Computed values

Task: estimate the r2SCAN result for YAl3N4 (Pmmm).
Answer: volume 10.1 Å³/atom

Task: estimate the PBE result for tetragonal ZrO2.
Answer: volume 11.6 Å³/atom
Measurements on it find a volume of 11.13 Å³/atom (diffraction).

Task: estimate the PBEsol result for InGaS2Te (Imm2).
Answer: volume 28.0 Å³/atom

Task: estimate the SevenNet-l3i5+D3(BJ) (machine-learned potential) result for Cs2CuNbSe4 (Fddd).
Answer: volume 32.4 Å³/atom
In experiments on Cs2CuNbSe4 (Fddd), the volume is 33.39 Å³/atom (293 K, diffraction).

Q: What does PBE give for HfSn3O8 (P-42m)?
A: The volume is 11.7 Å³/atom.

Task: estimate the PBEsol result for In2Ga3AlSb3As3 (Cm).
Answer: volume 27.3 Å³/atom

Q: What does SevenNet-l3i5 (machine-learned potential) give for NbSiC2 (R3m)?
A: The volume is 12.4 Å³/atom.

Task: estimate the PBE result for Hf2Ni2Al (P4/mbm).
Answer: volume 16.1 Å³/atom

Q: What does PBEsol give for Ge2CSi5 (Pm)?
A: The volume is 17.9 Å³/atom.

Task: estimate the MACE-MPA-0 (machine-learned potential) result for Cd2Hg3ZnTe6 (Cm).
Answer: volume 35.6 Å³/atom

Task: estimate the PET-OMat-S (machine-learned potential) result for CuSbS2 (Pnma).
Answer: volume 21.2 Å³/atom
In the lab, CuSbS2 (Pnma) shows a volume of 20.70 Å³/atom (diffraction).

Task: estimate the r2SCAN+D3(BJ) result for Ga2GeSiO7 (Cm).
Answer: volume 10.9 Å³/atom

Q: What does SevenNet-0 (machine-learned potential) give for In2Ga3AlSb6 (Pm)?
A: The volume is 32.2 Å³/atom.

Task: estimate the PBEsol result for VCo2Al (Fm-3m).
Answer: volume 11.5 Å³/atom

Q: What does MACE-MPA-0+D3(BJ) (machine-learned potential) give for Bi4InSbTe9 (Cm)?
A: The volume is 32.9 Å³/atom.

Task: estimate the SevenNet-l3i5 (machine-learned potential) result for Ga2AlInO6 (R3).
Answer: volume 10.4 Å³/atom

Task: estimate the r2SCAN result for GaP.
Answer: volume 20.3 Å³/atom
Experimentally, it has a volume of 20.24 Å³/atom (diffraction).

Q: What does PET-OMAD-S (machine-learned potential) give for In3GaSb4 (P-43m)?
A: The volume is 33.0 Å³/atom.

Task: estimate the PBEsol result for Zn2TeS (P-4m2).
Answer: volume 23.4 Å³/atom

Q: What does SevenNet-l3i5 (machine-learned potential) give for Ru4Co3 (R-3m)?
A: The volume is 12.7 Å³/atom.

Task: estimate the LDA result for HfScN2 (P4/mmm).
Answer: volume 11.0 Å³/atom

Q: What does PBEsol give for Al2InGa9N12 (Cm)?
A: The volume is 11.5 Å³/atom.

Q: What does PBE give for rhombohedral Sb?
A: The volume is 31.8 Å³/atom.
Experiment gives it a volume of 30.20 Å³/atom (diffraction).

Task: estimate the GFN1-xTB (tight binding) result for Ga4SbP3 (P-43m).
Answer: volume 23.9 Å³/atom